Simulation summary

In3La [I4/mmm, #139]; mBEEF; calculated energy band gap: 0.00 eV [observed: In3La (Pm-3m): band gap = 0 eV (a metal, no gap)]
CdHg4SSeTe3 [Cm, #8]; DFT (r2SCAN); avg. distance from Cd to its 4 NNs: 2.687 Å; avg. distance from Hg to its 4 NNs: 2.774 Å
CHf3N3Ti [Pmmm, #47]; MS0; formation enthalpy: -1.59 eV atom⁻¹
Ag3CaSr2 [P4/mmm, #123]; BLYP; formation enthalpy: -0.45 eV atom⁻¹
La3Tl2Ga [P-3m1]; mBEEF; N(E) within ~0.2 eV of E_F: 0.727 states/eV per atom
beta-cristobalite O2Si [I-42d, #122], [110]–[001] shear strain: +3%; evGW0@r2SCAN; calculated smallest direct gap: 9.440 eV [observed: unstrained O2Si (P42/mnm): optical gap = 8.75 eV (single crystal, 290 K, optical absorption threshold)]
Pd7V [I4/mmm, #139], +2% [110] uniaxial strain, lateral dimensions fixed; PET-OMAD-S (machine-learned potential) (remark: without LO-TO splitting); highest phonon wavenumber at q = 0 (without LO–TO splitting): 230 cm-1
BaBi2O6 [P-31m, #162]; WC (remark: doubtful: it includes the strain energy of another functional's geometry); formation enthalpy: -1.41 eV atom⁻¹
BiIn4P2Sb [P-4m2, #115]; hybrid DFT (HSE06); calculated energy band gap: 0.00 eV
AuLa2Si2Zn [P-6m2, #187]; OFR2; N(E) within ~0.2 eV of E_F: 0.798 states/eV per atom
Al3Pd2PtZr3 [P-62m, #189]; DFT-PBEsol; lowest zone-center optical phonon frequency (negative if imaginary): 107.3 cm-1; ρ_ab (phonon-limited, 300 K): 158.0 micro-ohm cm; phonon-limited electrical resistivity ρ_c at room temperature: 56.13 micro-ohm cm; electron-phonon mass enhancement parameter λ: 1.147; electronic mean free path at room temperature: 2.571 nm
Cd5SSe3Te [Imm2, #44]; MN15; calculated energy band gap: 2.30 eV
O2Sr [Cmcm, #63], -2% [100] uniaxial strain; HSE06+BSE; lowest direct exciton binding energy: 2.549 eV
GdO3Sc [Pnma, #62], -3% [001] uniaxial strain; hybrid DFT (HSE06) (remark: without LO-TO splitting); highest phonon wavenumber at q = 0 (without LO–TO splitting): 679 cm-1 [observed: unstrained GdO3Sc (Pnma): highest zone-centre phonon = 669 cm⁻¹ (single crystal, polarized Raman scattering at room temperature)]
Cd3O4Zn [Pm, #6]; SOGGA11; mean atomic volume: 16.1 Å³ per atom
CoRh2Sb [I4/mmm, #139]; HISS; calculated energy band gap: 0.00 eV
AsBa2 [I4/mmm, #139]; GAM; N(E) within ~0.4 eV of E_F: 0.627 states/eV per atom
Br8PbSnSr2 [C2/m, #12]; DFT (r2SCAN); harmonic mean of the directional hole effective masses: 1.162 m_e
CsCl-type MnNi, +4.5% [001] uniaxial strain, lateral dimensions fixed; MEAM (force field); total energy per atom referenced to zero strain: 5.514 meV per atom; uniaxial stress σ (positive in tension): 2.884 GPa
MoRh2Ru4Ta [P4/mmm, #123]; BEEF-vdW; N(E) within ~0.2 eV of E_F: 0.947 states/eV per atom
I4Na2Pb [Cmmm, #65], -2.4% biaxial strain parallel to (001); DFT (r2SCAN); total energy per atom referenced to zero strain: 3.447 meV per atom; average in-plane stress (tensile positive): -0.613 GPa
Ba2Bi2O5 [P21/c, #14]; DFT-PBEsol; direction-averaged optical dielectric constant: 5.352; direction-averaged n(0): 2.313
CdMgP4Pb2 [I-4, #82]; PET-MAD-S 1.6 (machine-learned potential); lowest zone-center optical phonon frequency (negative if imaginary): 55.99 cm-1; κ_l,avg (300 K): 11.21 W/m·K; basal-plane (⊥ c) lattice thermal conductivity at room temperature: 11.32 W/m·K; κ_ph ∥ c at room temperature: 10.98 W/m·K; average lattice thermal conductivity of the isotopically pure crystal at room temperature: 11.41 W/m·K
Li2Na2SSe [P4mm, #99]; r2SCAN+rVV10; formation enthalpy: -1.41 eV atom⁻¹